First-principles data

At the PET-OMAD-S+D3(BJ) (machine-learned potential) level, MoSTe in R3m (-1.5% biaxial strain in the (0001) plane) (remark: without LO-TO splitting) shows a highest zone-center phonon frequency of 421 cm-1.

At the MACE-MPA-0 (machine-learned potential) level, WHfS4 in I-4 (remark: without LO-TO splitting) shows a highest zone-center phonon frequency of 377 cm-1.

According to LDA, Al2AsSb in P3m1 (remark: without LO-TO splitting) has a highest zone-center phonon frequency of 362 cm-1.

At the PET-MAD-S 1.6 (machine-learned potential) level, ZnGeN2 in R3m (remark: without LO-TO splitting) shows a highest zone-center phonon frequency of 801 cm-1. In experiments on ZnGeN2 (Pna21), the highest zone-centre phonon is 785.9 cm⁻¹ (single crystal, polarized micro-Raman).